DFT-PBEsol gives chalcopyrite BeSiN2 (I-42d) an average volume per atom of 8.3 Å^3/atom. Experimentally, BeSiN2 (Pna21) has a volume of 8.36 Å³/atom (diffraction).
vdW-DF gives MgLi$_2$ (Fd$\bar{3}$m) an average volume per atom of 20.1 Å^3/atom.
DFT-PBEsol predicts that GeSiCSn (Pm) ((010)-plane biaxial strain: -1.5%) has an average volume per atom of 17.7 Å^3/atom.
DFT-PBE predicts that La2Y2N3F3 (Pm) has an average volume per atom of 17.3 Å^3/atom.
PET-MAD-S 1.6 (machine-learned potential) gives Ca$_4$PBiO (I4mm) ((100)-plane biaxial strain: +1%) an average volume per atom of 24.7 Å^3/atom.
DFT-PBEsol gives dimagnesium carbide (Mg$_2$C) (Fm$\bar{3}$m) (under uniaxial strain of -2.4% in the [001] direction) an average volume per atom of 13.0 Å^3/atom.
PET-OMAD-S (machine-learned potential) predicts that rocksalt vanadium monoxide (Fm$\bar{3}$m) has an average volume per atom of 8.8 Å^3/atom. Experiment gives it a volume of 8.57 Å³/atom (diffraction).
DFT-PBE gives δ2-molybdenum mononitride (under uniaxial strain of +3% in the [1$\bar{1}$00] direction) an average volume per atom of 10.2 Å^3/atom. When unstrained MoN (P63mc) is measured, the volume is 10.01 Å³/atom (diffraction).